Computed values

Within r²SCAN, orthorhombic Sn2InIr (Cmcm) is found to have a shear modulus μ of 42.2 GPa, a modulus of elasticity in tension of 112 GPa, a Poisson's coefficient ν of 0.32, a volumetric mass density of 10.5 g/cm³, a K of 105 GPa and a universal anisotropy of 0.43.

Within r²SCAN, YGe2 (Cmmm) is found to have a shear modulus μ of 42.2 GPa, a modulus of elasticity in tension of 107 GPa, a Poisson's coefficient ν of 0.27, a volumetric mass density of 6.03 g/cm³, a K of 76.0 GPa and a universal anisotropy of 1.7.

hexagonal MoWTe2Se2 (P-6m2) was studied in r2SCAN+rVV10, where its shear modulus μ equals 33.8 GPa, its modulus of elasticity in tension equals 81.3 GPa, its Poisson's coefficient ν equals 0.20, its volumetric mass density equals 8.33 g/cm³, its K equals 36.5 GPa and its universal anisotropy equals 3.1.

hexagonal Al3Ir2CoZr3 (P-62m) was studied in r²SCAN, where its shear modulus μ equals 63.0 GPa, its modulus of elasticity in tension equals 168 GPa, its Poisson's coefficient ν equals 0.33, its volumetric mass density equals 8.78 g/cm³, its K equals 166 GPa and its universal anisotropy equals 1.7.

tetragonal HgCuBa2O4 (P4/mmm) was studied in r²SCAN, where its shear modulus μ equals 25.6 GPa, its modulus of elasticity in tension equals 68.7 GPa, its Poisson's coefficient ν equals 0.34, its volumetric mass density equals 6.87 g/cm³, its K equals 71.2 GPa and its universal anisotropy equals 2.8. In experiments on HgCuBa2O4 (Hg-1201, P4/mmm), the bulk modulus is 69.4 GPa (optimally doped).

NiPd(BO3)2 (R-3) was studied in r2SCAN+U, where its shear modulus μ equals 97.1 GPa, its modulus of elasticity in tension equals 247 GPa, its Poisson's coefficient ν equals 0.27, its volumetric mass density equals 5.22 g/cm³, its K equals 174 GPa and its universal anisotropy equals 0.89.

Zn3AsP (P21/m) was studied in r²SCAN, where its shear modulus μ equals 21.8 GPa, its modulus of elasticity in tension equals 55.2 GPa, its Poisson's coefficient ν equals 0.27, its volumetric mass density equals 5.18 g/cm³, its K equals 33.4 GPa and its universal anisotropy equals 3.7.

tetragonal AuNb4Ta5 (P4/mmm) was studied in r²SCAN, where its shear modulus μ equals 51.9 GPa, its modulus of elasticity in tension equals 143 GPa, its Poisson's coefficient ν equals 0.38, its volumetric mass density equals 13.6 g/cm³, its K equals 193 GPa and its universal anisotropy equals 0.17.

Within r2SCAN+rVV10, CaSnBi2 (P4/mmm) is found to have a shear modulus μ of 13.4 GPa, a modulus of elasticity in tension of 36.6 GPa, a Poisson's coefficient ν of 0.37, a volumetric mass density of 8.03 g/cm³, a K of 46.0 GPa and a universal anisotropy of 3.8.

orthorhombic CuPtRuHf (Pmmm) was studied in r²SCAN, where its shear modulus μ equals 89.2 GPa, its modulus of elasticity in tension equals 235 GPa, its Poisson's coefficient ν equals 0.32, its volumetric mass density equals 14.9 g/cm³, its K equals 214 GPa and its universal anisotropy equals 1.1.

hexagonal AlAuZr (P63mc) was studied in r²SCAN, where its shear modulus μ equals 73.2 GPa, its modulus of elasticity in tension equals 184 GPa, its Poisson's coefficient ν equals 0.26, its volumetric mass density equals 9.30 g/cm³, its K equals 124 GPa and its universal anisotropy equals 0.13.

γ-CuMoO4 (P-1) was studied in r²SCAN, where its shear modulus μ equals 39.2 GPa, its modulus of elasticity in tension equals 103 GPa, its Poisson's coefficient ν equals 0.31, its volumetric mass density equals 4.86 g/cm³, its K equals 72.8 GPa and its universal anisotropy equals 2.2. Experimentally, CuMoO4 (α, P-1) has a bulk modulus of 67 GPa (powder, second-order Birch-Murnaghan fit, B0' fixed at 4, high-pressure XRD).

hexagonal CuSrSb (P-6m2) was studied in r2SCAN+rVV10, where its shear modulus μ equals 35.7 GPa, its modulus of elasticity in tension equals 88.2 GPa, its Poisson's coefficient ν equals 0.24, its volumetric mass density equals 5.82 g/cm³, its K equals 54.3 GPa and its universal anisotropy equals 0.33. Experimentally, CuSrSb (P63/mmc) has a shear modulus of 35 GPa (polycrystal, 99% dense, 295 K, sing-around ultrasonics) and a Young's modulus of 85 GPa (polycrystal, 99% dense, 295 K, sing-around ultrasonics).

orthorhombic Co3YP2 (Pmmn) was studied in r²SCAN, where its shear modulus μ equals 106 GPa, its modulus of elasticity in tension equals 266 GPa, its Poisson's coefficient ν equals 0.26, its volumetric mass density equals 7.00 g/cm³, its K equals 183 GPa and its universal anisotropy equals 0.16.

orthorhombic Ir2Rh3Ba2B4 (Fmmm) was studied in r²SCAN, where its shear modulus μ equals 82.7 GPa, its modulus of elasticity in tension equals 211 GPa, its Poisson's coefficient ν equals 0.28, its volumetric mass density equals 10.1 g/cm³, its K equals 153 GPa and its universal anisotropy equals 0.38.

triclinic TiCs2P4O13 (P-1) was studied in r²SCAN, where its shear modulus μ equals 18.4 GPa, its modulus of elasticity in tension equals 45.2 GPa, its Poisson's coefficient ν equals 0.23, its volumetric mass density equals 3.36 g/cm³, its K equals 24.9 GPa and its universal anisotropy equals 2.1.

Ti6AuAl5 (P2/m) was studied in r²SCAN, where its shear modulus μ equals 76.8 GPa, its modulus of elasticity in tension equals 190 GPa, its Poisson's coefficient ν equals 0.24, its volumetric mass density equals 5.28 g/cm³, its K equals 122 GPa and its universal anisotropy equals 0.93.

orthorhombic CoGe2 (Pnnm) was studied in r²SCAN, where its shear modulus μ equals 60.7 GPa, its modulus of elasticity in tension equals 154 GPa, its Poisson's coefficient ν equals 0.27, its volumetric mass density equals 7.33 g/cm³, its K equals 106 GPa and its universal anisotropy equals 1.8. In experiments on CoGe2 (face-centered orthorhombic), the density is 7.5 g/cm³.

2H-VS2 (P63/mmc) was studied in r2SCAN+rVV10, where its shear modulus μ equals 29.2 GPa, its modulus of elasticity in tension equals 73.2 GPa, its Poisson's coefficient ν equals 0.25, its volumetric mass density equals 3.59 g/cm³, its K equals 36.0 GPa and its universal anisotropy equals 6.0.

Within r²SCAN, Cu3Si (I4/mmm) is found to have a shear modulus μ of 66.4 GPa, a modulus of elasticity in tension of 176 GPa, a Poisson's coefficient ν of 0.32, a volumetric mass density of 7.83 g/cm³, a K of 164 GPa and a universal anisotropy of 0.63.

hexagonal CdPdPr (P-62m) was studied in r²SCAN, where its shear modulus μ equals 26.1 GPa, its modulus of elasticity in tension equals 70.6 GPa, its Poisson's coefficient ν equals 0.35, its volumetric mass density equals 8.56 g/cm³, its K equals 80.9 GPa and its universal anisotropy equals 0.32.

Within r²SCAN, orthorhombic CuPd3Fe (Cmcm) is found to have a shear modulus μ of 62.5 GPa, a modulus of elasticity in tension of 168 GPa, a Poisson's coefficient ν of 0.34, a volumetric mass density of 10.6 g/cm³, a K of 178 GPa and a universal anisotropy of 1.6.

orthorhombic IrScY (Pnma) was studied in r²SCAN, where its shear modulus μ equals 19.0 GPa, its modulus of elasticity in tension equals 53.4 GPa, its Poisson's coefficient ν equals 0.41, its volumetric mass density equals 8.21 g/cm³, its K equals 94.4 GPa and its universal anisotropy equals 1.7.

Within r²SCAN, tetragonal ZnTa4Ge (P4/mcc) is found to have a shear modulus μ of 126 GPa, a modulus of elasticity in tension of 314 GPa, a Poisson's coefficient ν of 0.25, a volumetric mass density of 14.4 g/cm³, a K of 208 GPa and a universal anisotropy of 0.13.

Within r²SCAN, hexagonal VB2 is found to have a shear modulus μ of 256 GPa, a modulus of elasticity in tension of 597 GPa, a Poisson's coefficient ν of 0.16, a volumetric mass density of 5.18 g/cm³, a K of 293 GPa and a universal anisotropy of 0.12. Measurements on VB2 (P6/mmm) find a Young's modulus of 510 GPa, a density of 5.05 g/cm³ and a bulk modulus of 262 GPa (high-pressure X-ray diffraction).

rhombohedral RhAlF6 (R-3) was studied in r²SCAN, where its shear modulus μ equals 50.8 GPa, its modulus of elasticity in tension equals 117 GPa, its Poisson's coefficient ν equals 0.15, its volumetric mass density equals 4.56 g/cm³, its K equals 50.9 GPa and its universal anisotropy equals 3.3.

Within r2SCAN+rVV10, monoclinic Cs3SbS4·H2O (P21/c) is found to have a shear modulus μ of 8.3 GPa, a modulus of elasticity in tension of 21.5 GPa, a Poisson's coefficient ν of 0.29, a volumetric mass density of 3.60 g/cm³, a K of 16.7 GPa and a universal anisotropy of 0.43.

Within r²SCAN, orthorhombic Ni4Y3Si4 (Immm) is found to have a shear modulus μ of 57.5 GPa, a modulus of elasticity in tension of 150 GPa, a Poisson's coefficient ν of 0.30, a volumetric mass density of 5.61 g/cm³, a K of 125 GPa and a universal anisotropy of 0.18.

Within r2SCAN+rVV10, triclinic C18H32Cl2N12O4Zn (P-1) is found to have a shear modulus μ of 3.9 GPa, a modulus of elasticity in tension of 10.6 GPa, a Poisson's coefficient ν of 0.36, a volumetric mass density of 1.55 g/cm³, a K of 12.1 GPa and a universal anisotropy of 3.3.

triclinic C14H4N4F6 (P-1) was studied in r2SCAN+rVV10, where its shear modulus μ equals 5.5 GPa, its modulus of elasticity in tension equals 14.7 GPa, its Poisson's coefficient ν equals 0.32, its volumetric mass density equals 1.93 g/cm³, its K equals 13.5 GPa and its universal anisotropy equals 4.3.

Within r²SCAN, rhombohedral TaBa3NaO6 (R-3c) is found to have a shear modulus μ of 43.5 GPa, a modulus of elasticity in tension of 113 GPa, a Poisson's coefficient ν of 0.30, a volumetric mass density of 6.47 g/cm³, a K of 92.9 GPa and a universal anisotropy of 0.16.

Within r²SCAN, tetragonal VTi2Ge2 (P4/mbm) is found to have a shear modulus μ of 96.3 GPa, a modulus of elasticity in tension of 235 GPa, a Poisson's coefficient ν of 0.22, a volumetric mass density of 6.29 g/cm³, a K of 138 GPa and a universal anisotropy of 0.22.